Calculated properties

Zn3SnSeTe3 (space group P4/mmm, no. 123); PET-OMAD-S (machine-learned potential) (remark: without LO-TO splitting); highest zone-center phonon frequency 180 cm⁻¹
Y4Au3Li (space group P4/mmm, no. 123); PET-OMat-S (machine-learned potential) (remark: without LO-TO splitting); highest zone-center phonon frequency 318 cm⁻¹
InPS3Se (space group P1, no. 1); N12 (remark: without LO-TO splitting); highest zone-center phonon frequency 544 cm⁻¹
Ba2LuAsO6 (space group Fm-3m, no. 225); PBEsol (remark: without LO-TO splitting); highest zone-center phonon frequency 724 cm⁻¹
MgO (space group R3m, no. 160); MACE-MPA-0 (machine-learned potential) (remark: without LO-TO splitting); highest zone-center phonon frequency 606 cm⁻¹ [experiment: MgO (rocksalt, Fm-3m): highest zone-centre phonon = 401 cm⁻¹ (powder, IR absorption)]
VCo (space group P21/m); r²SCAN (remark: without LO-TO splitting); highest zone-center phonon frequency 313 cm⁻¹
Li2AuI (space group Fm-3m, no. 225); PBEsol (remark: without LO-TO splitting); highest zone-center phonon frequency 217 cm⁻¹
Mo2SSe2Te (space group Pm, no. 6), -2% biaxial strain in the (001) plane; SevenNet-l3i5+D3(BJ) (machine-learned potential) (remark: without LO-TO splitting); highest zone-center phonon frequency 383 cm⁻¹